First-principles data

Formula; Space group; Theory; Remark; Result; observed
hexagonal FeMnO6Y2; No. 187; PET-OMat-S (machine-learned potential); not the ground state; "GH 69.00 GPa; Young's modulus (Voigt–Reuss–Hill average) 180.4 GPa; elastic modulus C11 230.7 GPa; elastic modulus C12 109.1 GPa; elastic modulus C13 123.2 GPa; elastic modulus C33 231.2 GPa"; -
monoclinic AlCd2Ni; No. 6; MACE-MPA-0 (machine-learned potential); -; "GH 21.15 GPa; Young's modulus (Voigt–Reuss–Hill average) 56.29 GPa; Poisson's ratio (Hill) 0.330; longitudinal acoustic velocity (polycrystalline average) 3.427 km s⁻¹; transverse elastic wave velocity in the polycrystal 1.725 km s⁻¹; θD from elastic constants 219.2 K"; -
monoclinic Co2NiPtSi4; No. 6; GFN1-xTB (tight binding); doubtful: it relaxed to a cell whose proportions differ from the given one's by over 8%; "GH 56.73 GPa; Young's modulus (Voigt–Reuss–Hill average) 150.5 GPa"; -
rocksalt InP; No. 225; GFN1-xTB (tight binding); -; "GH 51.16 GPa; Young's modulus (Voigt–Reuss–Hill average) 131.0 GPa; elastic modulus C11 260.5 GPa; elastic modulus C12 19.00 GPa; elastic modulus C44 26.28 GPa"; "InP (F-43m): shear modulus 34.3 GPa (isotropic average of measured elastic constants); InP (zincblende, F-43m): Young's modulus 93.8 GPa (isotropic polycrystal average)"
rhombohedral ordered EuTe0.5Se0.5; No. 166; SevenNet-0 (machine-learned potential); -; "GH 20.49 GPa; Young's modulus (Voigt–Reuss–Hill average) 51.54 GPa; elastic modulus C11 58.50 GPa; elastic modulus C12 18.40 GPa; elastic modulus C13 26.90 GPa; elastic modulus C33 58.78 GPa"; -
cubic AgBe4Zn; No. 216; PET-OMat-S (machine-learned potential); -; "GH 89.60 GPa; Young's modulus (Voigt–Reuss–Hill average) 215.2 GPa; elastic modulus C11 245.0 GPa; elastic modulus C12 57.23 GPa; elastic modulus C44 86.85 GPa"; -
Li6SnWS8; P-42m; PET-MAD-S 1.6 (machine-learned potential); -; "GH 4.24 GPa; Young's modulus (Voigt–Reuss–Hill average) 11.15 GPa; elastic modulus C11 26.95 GPa; elastic modulus C12 2.50 GPa; elastic modulus C13 1.20 GPa; elastic modulus C33 27.18 GPa"; -
tetragonal ordered Cd0.5Zn0.5Te; No. 122; GGA-PBE; -; "GH 17.27 GPa; Young's modulus (Voigt–Reuss–Hill average) 45.13 GPa; total energy with respect to the P3m1 structure -20.98 meV/atom; Poisson's ratio (Hill) 0.307; longitudinal acoustic velocity (polycrystalline average) 3.380 km s⁻¹"; -